DFT results

Task: estimate the SOGGA result for Ca3AlO [Pm-3m] (-1% uniaxial strain along [110]) (remark: doubtful: the k-mesh, or the interpolation on it, may be too coarse; without LO-TO splitting).
Answer: top zone-centre optical mode 293 1/cm

Q: What does HSE06 give for ottemannite (Sn2S3) [Pnma] (+1.5% uniaxial strain along [010]) (remark: without LO-TO splitting)?
A: The top zone-centre optical mode is 326 1/cm.

Task: estimate the rVV10 result for ZrTi$_2$S$_5$Se [Cm] (cell parameters taken from ZrSn$_2$S$_5$Se) (remark: without LO-TO splitting).
Answer: top zone-centre optical mode 321 1/cm

Q: What does PBEsol give for KTaN$_2$ [I$\bar{4}$2d] (remark: without LO-TO splitting)?
A: The top zone-centre optical mode is 1024 1/cm.

Task: estimate the r2SCAN result for Sc4GeSe2P [P2/m] (remark: without LO-TO splitting).
Answer: top zone-centre optical mode 318 1/cm

Q: What does r2SCAN+D4 give for CsBaN$_3$O$_6$ [R3] (remark: without LO-TO splitting)?
A: The top zone-centre optical mode is 1370 1/cm.

Task: estimate the r2SCAN result for Mg$_2$TaN$_3$ [C2/c] (remark: without LO-TO splitting).
Answer: top zone-centre optical mode 813 1/cm

Task: estimate the PBEsol result for MgRhCuGa [F$\bar{4}$3m] (remark: without LO-TO splitting).
Answer: top zone-centre optical mode 309 1/cm

Task: estimate the PET-OMat-S (machine-learned potential) result for Y$_3$Fe$_2$Mg [P4/mmm] (remark: without LO-TO splitting).
Answer: top zone-centre optical mode 211 1/cm

Q: What does MACE-MPA-0 (machine-learned potential) give for KAgC2 [P4/mmm] (remark: without LO-TO splitting)?
A: The top zone-centre optical mode is 1935 1/cm.
Experiment gives KAgC2 (P4/mmm) a highest zone-centre phonon of 1963 cm⁻¹ (Raman).

Task: estimate the HSE06+D3(BJ) result for In4Se3S [R3m] (-1% biaxial strain in the (0001) plane) (remark: without LO-TO splitting).
Answer: top zone-centre optical mode 284 1/cm

Q: What does PBEsol give for EuAgTeF [P4/nmm] (on the lattice of EuAgSeF) (remark: without LO-TO splitting)?
A: The top zone-centre optical mode is 290 1/cm.